WB2 (P6/mmm), same cell size and shape as MgB2
functional: BLYP
remark: without LO-TO splitting
highest phonon wavenumber at q = 0 (without LO–TO splitting): 706 1/cm

ZrSnO4 (C2)
functional: GGA-PBEsol
remark: doubtful
directionally averaged hole effective mass (harmonic mean): 3.288 m0

BaCaSn2O6 (P4/mmm)
functional: GGA-PBEsol
elastic tensor component C44: 72.74 GPa
Poisson's ratio (Voigt–Reuss–Hill average): 0.264
polycrystalline longitudinal sound velocity: 6.590 km s⁻¹
polycrystalline transverse sound velocity: 3.731 km s⁻¹
Debye temperature from elastic wave velocities: 519.1 K

ilmenite-type MnSnO3 (R-3), at p = 6 GPa
functional: SevenNet-0 (machine-learned potential)
volume: 12.1 Å3/atom
observed: MnSnO3 (R-3) at ambient pressure: volume 12.02 Å³/atom (diffraction)

Zr2PbSiO8 (I-4m2), ε_[001] = +0.8%, uniaxial
functional: PBE0@PBE
calculated minimum direct band gap: 4.663 eV

Hf2SnGeO8 (Cmmm), -0.75% (010) biaxial strain
functional: rev-vdW-DF2
directionally averaged hole effective mass (harmonic mean): 1.776 m0

CsTlBr3 (Fm-3m)
functional: GGA-PBEsol
volume: 38.3 Å3/atom

AlTaN2O (Fmmm)
functional: GGA-PBEsol
calculated density: 7.081 g cm⁻³
average distance from each atom to its closest neighbor: 1.969 Å
unit-cell parameter a: 7.587 Å
lattice parameter b: 7.726 Å
lattice parameter c: 8.064 Å
⟨dNN⟩ (Al site, 8-fold coordination): 2.576 Å

SiC (P3m1)
functional: HSE06@PBE
calculated minimum direct band gap: 3.309 eV
observed: SiC (3C, F-43m): smallest direct gap 5.8 eV (X5v-X1c critical point transition, assigned with band calculation, reflectivity)

L12 Fe3Pt (Pm-3m), at 9 GPa
functional: MEAM (force field)
minimum optical phonon frequency ω_min at the Γ point (imaginary modes negative): 155.8 1/cm

Ba2SrZr3O9 (Cmmm)
functional: GGA-PBEsol
remark: doubtful
directionally averaged hole effective mass (harmonic mean): 1.199 m0

SiSH2 (P4/mmm)
functional: GGA-PBE
calculated density: 2.058 g cm⁻³
average distance from each atom to its closest neighbor: 1.817 Å
unit-cell parameter a: 3.388 Å
lattice parameter c: 4.370 Å
⟨dNN⟩ (S site, 2-fold coordination): 2.185 Å

Te2Ta2S9 (Fdd2)
functional: GGA-PBE
electron effective mass: 1.22 m0

HfCo2 (Fd-3m)
functional: GGA-PBEsol
remark: without LO-TO splitting
highest phonon wavenumber at q = 0 (without LO–TO splitting): 327 1/cm

AlBN2 (Pmmn), at p = 2 GPa
functional: rev-vdW-DF2
calculated band gap Eg: 3.36 eV

GeBiInS4 (R3m)
functional: rev-vdW-DF2
volume: 23.2 Å3/atom

LiNbO3 (C2/m)
functional: PET-OMat-S+D3(BJ) (machine-learned potential)
remark: without LO-TO splitting
highest phonon wavenumber at q = 0 (without LO–TO splitting): 737 1/cm
observed: LiNbO3 (R-3): highest zone-centre phonon 738 cm⁻¹ (powder, Raman scattering)

Sc6BN7 (C2/m)
functional: GGA-PBEsol
minimum optical phonon frequency ω_min at the Γ point (imaginary modes negative): -606.7 1/cm

Cs2Pt (P63/mmc)
functional: HSE
calculated minimum direct band gap: 2.643 eV

NbAs (P63/mmc)
functional: PET-OMAD-S (machine-learned potential)
volume: 17.7 Å3/atom
observed: NbAs (I41md): volume 17.39 Å³/atom (diffraction)

Ge2SnTiO6 (P4/mmm)
functional: GGA-PBEsol
directionally averaged hole effective mass (harmonic mean): 1.328 m0

cubic SrSi2
functional: GGA-PBEsol
shear modulus (VRH average): 30.31 GPa
aggregate Young's modulus Y (VRH): 78.28 GPa
elastic tensor component C11: 83.56 GPa
elastic tensor component C12: 51.97 GPa
elastic tensor component C44: 46.81 GPa
Poisson's ratio (Voigt–Reuss–Hill average): 0.291

Ta3NbC4 (Cmmm), ε_[001] = -1.5%, uniaxial
functional: GGA-PBE
calculated band gap Eg: 0.00 eV

InGa4As2Sb3 (R3m), +3% (0001) biaxial strain
functional: r²SCAN+rVV10
remark: doubtful
density of electronic states g(E) within roughly 0.2 eV on either side of the Fermi level: 0.027 states/eV per atom

NbAu (P4/nmm)
functional: GGA-PBEsol
volume: 17.4 Å3/atom

NaCl-type CaSe
functional: LDA
calculated minimum direct band gap: 2.788 eV
observed: smallest direct gap 4.9 eV

Bi4Ge (I4/mmm)
functional: GGA-PBE
volume: 29.6 Å3/atom

HfNbCN (P4/mmm)
functional: SevenNet-0 (machine-learned potential)
minimum optical phonon frequency ω_min at the Γ point (imaginary modes negative): 91.23 1/cm

Al4PAs2Sb (Aem2)
functional: GGA-PBE
remark: doubtful
electron effective mass: 0.28 m0

Ga3AlAs4 (Pm), -2% (001) biaxial strain
functional: GFN1-xTB (tight binding)
volume: 22.7 Å3/atom

TiMo2Si2C5 (R3m)
functional: GGA-PBE
volume: 11.9 Å3/atom

Ta3CN2 (Amm2)
functional: GGA-PBEsol
longest N bond length in the first coordination shell: 2.190 Å